Calculated properties

According to r2SCAN, CrNiB (Pnma) has a maximum local magnetic moment of 2.26 μB, a μ0M of 0.00 T, an absolute spin polarisation at the Fermi level of 0.0 % and a min(E_non-FM) − EFM of -219 meV per magnetic atom.
According to r²SCAN+U, RbCrHfF7 (Cmcm) (remark: the magnetic order is undecided) has a maximum local magnetic moment of 3.16 μB, a μ0M of 0.00 T and a min(E_non-FM) − EFM of 0.0 meV per magnetic atom.
According to r2SCAN, HfV2 (I41/amd) has a maximum local magnetic moment of 1.07 μB, a μ0M of 0.00 T, an absolute spin polarisation at the Fermi level of 0.0 % and a min(E_non-FM) − EFM of -21 meV per magnetic atom.
At the r²SCAN+rVV10 level, rhombohedral CrTlO2 (R-3m, #166) shows a maximum local magnetic moment of 2.37 μB, a μ0M of 0.64 T, an absolute spin polarisation at the Fermi level of 77 % and a min(E_non-FM) − EFM of 4.1 meV per magnetic atom.
According to r²SCAN+rVV10, monoclinic VK2Cl4F2 (C2/m, #12) has a maximum local magnetic moment of 0.73 μB, a μ0M of 0.00 T and a min(E_non-FM) − EFM of -2 meV per magnetic atom.
At the r²SCAN+U level, triclinic Pb2V5O20P3 (P1, #1) (remark: the magnetic order is undecided) shows a maximum local magnetic moment of 0.74 μB, a μ0M of 0.00 T and a min(E_non-FM) − EFM of -1 meV per magnetic atom.
According to r²SCAN+U+rVV10, monoclinic GaMnBi2O6 (Cm, #8) (remark: the magnetic order is undecided) has a maximum local magnetic moment of 3.31 μB and a min(E_non-FM) − EFM of 0.0 meV per magnetic atom.
At the r²SCAN+U level, triclinic V2Li3O5 (P1, #1) shows a maximum local magnetic moment of 1.45 μB, a μ0M of 0.00 T and a min(E_non-FM) − EFM of -18 meV per magnetic atom.
At the r²SCAN+U+rVV10 level, trigonal VMnLiCl6 (P312, #149) (remark: the magnetic order is undecided) shows a maximum local magnetic moment of 4.48 μB, a μ0M of 0.42 T and a min(E_non-FM) − EFM of 0.0 meV per magnetic atom.
According to PBE, orthorhombic FeGd2B6 (Pmma, #51) has a maximum local magnetic moment of 6.89 μB, a μ0M of 1.72 T, an absolute spin polarisation at the Fermi level of 54 % and a min(E_non-FM) − EFM of 1 meV per magnetic atom.
According to r²SCAN+U, monoclinic Cs2NiPO5H (Cc, #9) (remark: the magnetic order is undecided) has a maximum local magnetic moment of 1.68 μB, a μ0M of 0.13 T and a min(E_non-FM) − EFM of 0.0 meV per magnetic atom.
According to r²SCAN+U, orthorhombic Fe2Ba2O5 (Ama2, #40) has a maximum local magnetic moment of 3.72 μB, a μ0M of 0.00 T and a min(E_non-FM) − EFM of -200.8 meV per magnetic atom. Experiment gives BaFeO2.5 (monoclinic vacancy-ordered perovskite, P21/c) an ordered moment of 4.2 μB (for Fe, 300 K, neutron powder diffraction).